DFT results

Cd3Hg2Te5 (#160), P = 1 GPa / DFT (PBE) / V/N 35.5 Å^3/atom
BaLaZr2O6 (#225) / DFT-LDA / polycrystalline P-wave velocity 6.282 km/s / S-wave velocity of the polycrystalline material 2.977 km/s / elastic Debye temperature θD 413.7 K
4H-SiC (#186), +0.5% isotropic strain within the (0001) plane / revPBE / conduction-band effective mass 0.35 m_0 [measured: unstrained SiC (4H, P63mc): electron mass 0.4 m_e (per valley with 3 valleys, used for Richardson constant on (0001))]
HfSe2 (P42/nmc), at 1.5 GPa / HSE06 hybrid DFT / calculated electronic band gap 0.82 eV [measured: HfSe2 (phase not stated) at ambient pressure: band gap 1.13 eV (single crystal, 298 K, indirect, E perpendicular to c, optical transmission)]
Te-I / r2SCAN+D4 / V/N 34.7 Å^3/atom [measured: volume 33.77 Å³/atom (diffraction)]
EuSnN2 (P3m1), +1.6% biaxial strain in the (0001) plane, other dimensions held / r2SCAN meta-GGA (remark: doubtful) / spin polarization near the Fermi level 82.76 %
NbP (#187), +0.5% isotropic strain within the (0001) plane / PET-OMAD-S (machine-learned potential) / V/N 15.6 Å^3/atom
CuAlSSe (#160) / DFT (PBE) / V/N 21.0 Å^3/atom
theta-Al2O3, -2.4% axial strain in the [001] direction / DFT (PBEsol) / distance from Al to its farthest first-shell neighbor 1.991 angstrom / mean strain normal to the load axis 0.737 %
Pt2Pd2GeSi3 (Pm) / DFT (PBEsol) / V/N 15.0 Å^3/atom
EuNi2GeSb (P4/nmm) / PBE+U / calculated band gap on the k-point mesh, which may exceed the true gap (0 if below 0.1 eV) 0.00 eV
ScGaO3 (#155) / DFT (PBEsol) / lattice parameter a 5.142 angstrom / lattice constant c 13.90 angstrom / mass per unit volume 5.093 g/cm^3 / average nearest-neighbour interatomic distance 1.990 angstrom
Ge3Si (P-6m2), -3% uniaxial strain along [0001] / r2SCAN meta-GGA / mean strain normal to the load axis 0.435 %
Pb2HfTiO6 (#38) / DFT (PBEsol) (remark: without LO-TO splitting) / maximum zone-center phonon frequency (no LO-TO splitting) 790 cm⁻¹
Cu4PbP10 (R3m) / MACE-MPA-0 (machine-learned potential) (remark: without LO-TO splitting) / maximum zone-center phonon frequency (no LO-TO splitting) 384 cm⁻¹
Ti3GeO8 (Cmmm), -2.4% biaxial strain in the (010) plane / DFT (PBE) / V/N 10.0 Å^3/atom